{"compound": "AlGaNAs", "space_group": "P3m1", "method": "rSCAN", "mean density of states in a window of roughly ±0.2 eV centred on EF [states/eV per atom]": 0.124}
{"compound": "Zr₃N₂", "space_group": "R-3c", "system": "(0001) surface plane, 7.8 Å slab", "method": "GGA-PBEsol", "remark": "doubtful", "mean density of states in a window of roughly ±0.2 eV centred on EF [states/eV per atom]": 0.564}
{"compound": "Al₄B₄N₄Sb₃As", "space_group": "P-6m2", "method": "PBE+D3(BJ)", "remark": "doubtful: the cell and its end members may not have kept one structure", "mixing energy relative to AlBNAs and AlBNSb in the P-6m2 structure [meV per atom]": -0.940}
{"compound": "1T-hafnium diselenide", "system": "2D form, 3-layer-thick film", "method": "DFT-LDA", "ionization potential [eV]": 5.66}
{"compound": "ReMoS₂Se₂", "space_group": "P2₁/m", "system": "2D form, 1 monolayer", "method": "PBE+D3(BJ)", "ΔEf [eV/atom]": -0.45}
{"compound": "WMo", "space_group": "Imma", "system": "(001) surface, 4.5 Å film", "method": "GGA-PBE", "work function Φ [eV]": 4.46}
{"compound": "ordered Ge₁.₅Si₁.₅N₄", "space_group": "R3", "system": "neutral nitrogen vacancy defect (VN) (next to 1 Ge and 2 Si), periodic cell with 28 atoms", "method": "GGA-PBEsol", "average outward displacement of the defect's nearest neighbors [Å]": -0.055, "greatest distance moved by any host atom [Å]": 0.303}
{"compound": "CoCl2", "space_group": "P-3m1", "system": "sheet, 2 layers", "method": "HSEsol", "net magnetization [Bohr magnetons per atom]": 1.00}
{"compound": "α-PbO2-type tin dioxide", "system": "(001) surface plane, 13.1 Å slab", "method": "GGA-PBEsol", "specific surface energy [J/m^2]": 1.58}
{"compound": "In₂SbI", "system": "2D form", "method": "GGA-PBEsol", "calculated maximum gap around the Fermi energy [eV]": 0.727, "calculated HOMO-LUMO gap [eV]": 0.727}
{"compound": "MoV₂TaO₆", "space_group": "R3", "method": "vdW-DF", "remark": "doubtful", "largest atomic spin magnetic moment [μB]": 1.962}
{"compound": "ordered Sc₀.₅Al₀.₅N", "system": "thin film exposing the (110) face, roughly 8 Å in thickness, corresponding to a {100} face of the cubic parent", "method": "HSEsol", "calculated Eg (direct) [eV]": 2.512}
{"compound": "distrontium cuprate (Sr₂CuO₃)", "space_group": "Immm", "system": "yttrium substituting for strontium (YSr), 10% Y doping", "method": "RPBE", "mean density of states in a window of roughly ±0.4 eV centred on EF [states/eV per atom]": 0.188}
{"compound": "anti-K2NiF4-type Ca₄P₂O", "system": "(100) surface plane, 6.7 Å slab", "method": "PBE+D4", "remark": "doubtful: it includes the strain energy of another functional's geometry", "specific surface energy [J/m^2]": 1.04}
{"compound": "CoFeB₂", "space_group": "Pmn2₁", "system": "(100) surface plane, 4.5 Å slab", "method": "GGA-PBEsol", "⟨dNN⟩ [Å]": 1.930, "slab thickness between the outermost nuclei [Å]": 2.942, "min. internuclear distance [Å]": 1.798}
{"compound": "IrRh5", "space_group": "C2/m", "system": "(100) surface, 19.9 Å film", "method": "GGA-PBE", "⟨dNN⟩ [Å]": 2.687, "slab thickness between the outermost nuclei [Å]": 17.63, "min. internuclear distance [Å]": 2.665}
{"compound": "VHf₂Se₆", "space_group": "C2/m", "method": "PBE+D3(BJ)", "ΔEf [eV/atom]": -1.07}
{"compound": "ZnCdSeTe", "space_group": "R3m", "system": "(11-20) surface plane, 8.8 Å slab", "method": "GGA-PBE", "specific surface energy [J/m^2]": 0.25}
{"compound": "ZrTi3O8", "space_group": "Cmmm", "system": "(010) surface, 9.8 Å film", "method": "HSE", "electron affinity (EA) [eV]": 4.98}
{"compound": "Al₂GaSb₂As", "space_group": "Imm2", "system": "(100) surface plane, 4.3 Å slab", "method": "PBE+D3", "calculated Eg (direct) [eV]": 1.725}
{"compound": "TiHf₃SSe₇", "space_group": "Cm", "system": "2D form, 2-layer-thick film", "method": "GGA-PBE", "electron affinity (EA) [eV]": 5.23}
{"compound": "Bi2Te3-type In2Te3", "space_group": "R-3m", "system": "(11-20) surface, 8.6 Å film", "method": "GGA-PBEsol", "remark": "doubtful: it includes the strain energy of another functional's geometry", "specific surface energy [J/m^2]": 0.37}
{"compound": "CaF2-type cobalt disilicide", "system": "(111) surface plane, 12.4 Å slab", "measured": "CoSi2 (Fm-3m): work function 4.4 eV", "method": "r²SCAN", "work function Φ [eV]": 5.17}
{"compound": "Ge₂N₂O", "space_group": "Cmc2₁", "measured": "a = 9.312, b = 5.755, c = 5.105 Å (diffraction, on the paper's own axes)", "method": "GGA-PBEsol", "a-axis length [Å]": 9.374, "lattice constant b [Å]": 5.794, "c lattice constant [Å]": 5.143, "ρ [g cm⁻³]": 4.500, "⟨dNN⟩ [Å]": 1.805, "min. internuclear distance [Å]": 1.782}